Computed values

Task: estimate the PBEsol result for Ba₂SrRuO₆ (space group R-3, #148).
Answer: volume 15.2 Å³ per atom

Task: estimate the LDA result for HgZnSeTe (space group Pmm2).
Answer: volume 27.6 Å³ per atom

Task: estimate the HSE06 result for Zr₂Ru₃PtSi₂Ge (space group Amm2, #38).
Answer: volume 15.2 Å³ per atom

Q: What does PBEsol give for Ca₂NF (space group Fd-3m, #227)?
A: The volume is 15.1 Å³ per atom.

Q: What does PBEsol give for PdSnTeSe3 (space group P21) (+2% uniaxial strain along [010])?
A: The volume is 25.0 Å³ per atom.

Task: estimate the PET-OMat-S (machine-learned potential) result for Co₄Ga₃Ge (space group P4/mmm, #123).
Answer: volume 12.1 Å³ per atom

Q: What does PET-OMat-S (machine-learned potential) give for CaTiIrAl (space group F-43m)?
A: The volume is 17.0 Å³ per atom.

Task: estimate the PBEsol result for Ca₄Ir₂Co₂AlGa (space group C2, #5).
Answer: volume 19.4 Å³ per atom

Task: estimate the PBEsol result for Ga₂Al₁₀AsP₇Sb₄ (space group Cm, #8).
Answer: volume 23.3 Å³ per atom

Task: estimate the SCAN result for cubic perovskite BaNbO₃ (P = 6 GPa).
Answer: volume 13.6 Å³ per atom
When BaNbO3 (Pm-3m) at ambient pressure is measured, the volume is 13.18 Å³/atom (diffraction).

Task: estimate the SevenNet-l3i5 (machine-learned potential) result for LaNaSeSO8 (space group P3m1).
Answer: volume 15.8 Å³ per atom

Task: estimate the mBEEF result for Pd₂B (space group I4/mcm, #140).
Answer: volume 11.5 Å³ per atom
When Pd2B (Pnnm) is measured, the volume is 12.47 Å³/atom (diffraction).

Task: estimate the PBEsol+D3(BJ) result for C₁₀H₂F₄O₂S (space group P-1, #2).
Answer: volume 11.2 Å³ per atom
Experimentally, it has a volume of 11.88 Å³/atom (120 K, diffraction).

Q: What does LDA give for AlPSe (space group P2₁/m, #11)?
A: The volume is 23.7 Å³ per atom.

Q: What does r²SCAN give for MgTiGa₂ (space group P4/mmm, #123)?
A: The volume is 16.2 Å³ per atom.

Task: estimate the r2SCAN+SOC result for HfTi3N2 (space group P4mm) (+0.75% uniaxial strain along [001]).
Answer: volume 13.1 Å³ per atom

Task: estimate the HSE06+D3 result for CS₂ (space group Pnma, #62).
Answer: volume 29.8 Å³ per atom

Q: What does PET-OMAD-S (machine-learned potential) give for Ca₂GeSe₄ (space group P2₁/m, #11)?
A: The volume is 25.1 Å³ per atom.

Task: estimate the PET-OMat-S+D3(BJ) (machine-learned potential) result for downeyite (SeO₂) (-2.4% [100] uniaxial strain).
Answer: volume 14.9 Å³ per atom
Measurements on unstrained SeO2 (P42/mbc) find a volume of 14.65 Å³/atom (173 K, diffraction).

Task: estimate the CHGNet 0.3.0 (machine-learned potential) result for FePdPt₂Ni₄ (space group P-4m2, #115) (P = 6 GPa).
Answer: volume 12.4 Å³ per atom

Q: What does r2SCAN+rVV10 give for CO₂ (space group Fm-3m, #225)?
A: The volume is 7.3 Å³ per atom.
When CO2 (Pa-3) is measured, the volume is 14.82 Å³/atom (150 K, diffraction).

Task: estimate the PET-OMat-S+D3(BJ) (machine-learned potential) result for Hg4PbSe4Te (space group Imm2).
Answer: volume 32.6 Å³ per atom

Task: estimate the PBEsol result for Au₂CoSn (space group F-43m, #216).
Answer: volume 16.5 Å³ per atom

Q: What does SevenNet-l3i5+D3(BJ) (machine-learned potential) give for Zn3Pb2S4Se (space group I-4m2)?
A: The volume is 25.3 Å³ per atom.